First-principles data

| compound | symmetry | system | lab value | method | volume [Å³/atom] |
|---|---|---|---|---|---|
| HfTi3C4 | Pmmm | - | - | DFT (r2SCAN) | 11.3 |
| Ti3V2Co3 | Immm | - | - | DFT (r2SCAN) | 13.3 |
| CaAs2O4 | I4/mmm | - | - | SevenNet-0 (machine-learned potential) | 13.8 |
| CrCu3Al2 | Cmmm | - | - | SevenNet-0 (machine-learned potential) | 13.2 |
| SbSe | Imm2 | biaxially strained by -1.5% in the (010) plane | - | r2SCAN+D3(BJ) | 28.3 |
| Ag3In2Sn2 | I4mm | biaxially strained by +1% in the (001) plane | - | DFT (PBEsol) | 21.5 |
| PbBi2S4 | R-3m | biaxially strained by -1% in the (0001) plane | unstrained PbBi2S4 (Pnma): volume = 25.03 Å³/atom (diffraction) | r2SCAN+rVV10 | 25.9 |
| WOBr4 | I4 | -1.5% biaxial strain in the (001) plane | - | rev-vdW-DF2 | 25.5 |
| TaRu2Al6 | Fmmm | - | - | DFT (PBEsol) | 14.7 |
| Ta7Li6 | R-3m | - | - | PET-OMAD-S (machine-learned potential) | 15.4 |
| Mg2Y3In | Cmmm | - | - | MACE-MPA-0 (machine-learned potential) | 27.2 |
| Ga3N2P | R3 | - | - | DFT (r2SCAN) | 14.1 |